formula; space group; case; theory; remark; result; experiment
ordered CoGe0.625Si0.375; R3, No. 146; -; r²SCAN; -; "cell length a 6.359 angstrom; cell length c 15.67 angstrom"; -
NiCu3; I4/mmm, No. 139; -; r²SCAN; -; "cell length a 3.570 angstrom; cell length c 6.988 angstrom"; -
Y2C; -; (10-11)-oriented slab, ≈9-Å-thick layer; GGA-PBEsol; -; "cell length a 3.557 angstrom; lattice constant b 12.32 angstrom; mean nearest-neighbor separation 2.371 angstrom; geometric thickness (center to center of the outermost atoms) 7.487 angstrom"; -
Pd8GaGe2; Immm, No. 71; -; r²SCAN; -; "cell length a 4.013 angstrom; lattice constant b 7.069 angstrom; cell length c 11.66 angstrom; density 10.70 g/cm³; mean nearest-neighbor separation 2.559 angstrom; minimum atomic pair distance r_min 2.549 angstrom"; -
SiBi3S6; Cmc21; -; GGA-PBEsol; -; "cell length a 10.84 angstrom; lattice constant b 13.68 angstrom; cell length c 6.591 angstrom"; -
LaRhSi; P213, No. 198; -; r²SCAN; -; "cell length a 6.392 angstrom; density 6.863 g/cm³; mean nearest-neighbor separation 2.595 angstrom; minimum atomic pair distance r_min 2.322 angstrom"; -
V3Te2; I4/mmm, No. 139; P_{Te} defect, 1 in every 10 substituted; r²SCAN+D3(BJ); -; "cell length a 3.243 angstrom; cell length c 17.69 angstrom; mean dopant–neighbour distance over the 5 closest atoms 2.435 angstrom; volumetric strain based on volume per atom -1.713 %"; -
MnIr7; I4/mmm, No. 139; vanadium substituting for Mn, 1 in every 4 substituted; r²SCAN; -; "cell length a 5.423 angstrom; cell length c 7.670 angstrom; mean dopant–neighbour distance over the 12 closest atoms 2.681 angstrom; volumetric strain based on volume per atom -0.071 %"; -
Hf2TiSiC4; P3m1, No. 156; -; r²SCAN; -; "cell length a 3.404 angstrom; cell length c 11.01 angstrom"; -
SrTiF6; Fm-3m, No. 225; -; HSE; -; "cell length a 8.575 angstrom; density 2.628 g/cm³; mean nearest-neighbor separation 1.935 angstrom; minimum atomic pair distance r_min 1.866 angstrom"; -
Ga2AlAs3; I-4m2, No. 119; -; r²SCAN; -; "cell length a 4.012 angstrom; cell length c 16.99 angstrom"; -
Sc3URe8; P3m1, No. 156; -; GGA-PBEsol; -; "cell length a 5.243 angstrom; cell length c 8.627 angstrom"; -
YIr2O6; -; (11-20)-oriented slab, ~10 Å thick, indexed on the ordered crystal's axes; GGA-PBEsol; not the ground state; "cell length a 4.751 angstrom; lattice constant b 8.988 angstrom; mean nearest-neighbor separation 1.965 angstrom; geometric thickness (center to center of the outermost atoms) 9.587 angstrom"; -
Mg4Pd5Sn6; Cm; -; r²SCAN; -; "cell length a 7.738 angstrom; lattice constant b 4.474 angstrom; cell length c 18.51 angstrom"; -
Ba2P7Br; P21/m; Te substituting for Br, 1 in 4; r²SCAN; -; "cell length a 6.426 angstrom; lattice constant b 6.757 angstrom; cell length c 12.17 angstrom; mean dopant–neighbour distance over the 14 closest atoms 3.746 angstrom; volumetric strain based on volume per atom -0.033 %"; -
Mg6La2Si3; P31m, No. 157; -; r²SCAN; -; "cell length a 8.215 angstrom; cell length c 4.351 angstrom"; -
K2MoO2S2; C2/c, No. 15; -; r²SCAN; -; "cell length a 11.24 angstrom; lattice constant b 7.087 angstrom; cell length c 9.738 angstrom"; -
HfW2O8; P-3m1, No. 164; -; r²SCAN; -; "cell length a 5.863 angstrom; cell length c 6.134 angstrom"; -
antiperovskite Ca3SnO; Pm-3m, No. 221; -; r²SCAN; -; cell length a 4.818 angstrom; a = 4.834 Å (diffraction)
MoVS4; Cm; -; r²SCAN+D3(BJ); -; "cell length a 12.01 angstrom; lattice constant b 3.169 angstrom; cell length c 5.508 angstrom; density 4.411 g/cm³; mean nearest-neighbor separation 2.352 angstrom; conventional-cell β 98.76 deg"; -
GeBi2S4; R-3m; -; r²SCAN+rVV10; -; "cell length a 3.958 angstrom; cell length c 37.57 angstrom; density 6.046 g/cm³; mean nearest-neighbor separation 2.720 angstrom; avg. interlayer spacing 12.52 angstrom"; -
CuAlSSe; Cc, No. 9; Sn_{Al} defect, 1 in every 10 substituted; r²SCAN; -; "cell length a 7.728 angstrom; lattice constant b 7.731 angstrom; cell length c 6.672 angstrom; mean dopant–neighbour distance over the 4 closest atoms 2.643 angstrom; volumetric strain based on volume per atom 2.079 %"; -
PbSnO3; R-3c, No. 167; In_{Sn} defect, 1 in every 6 substituted; r²SCAN; -; "cell length a 5.795 angstrom; cell length c 14.07 angstrom; mean dopant–neighbour distance over the 6 closest atoms 2.161 angstrom; volumetric strain based on volume per atom 1.041 %"; -
Ti2Al2Hf2C5; R-3m, No. 166; B_{C} defect (5-fold site), 1 in every 15 substituted; r²SCAN; -; "cell length a 3.353 angstrom; cell length c 41.51 angstrom; mean dopant–neighbour distance over the 5 closest atoms 2.043 angstrom; volumetric strain based on volume per atom 1.024 %"; -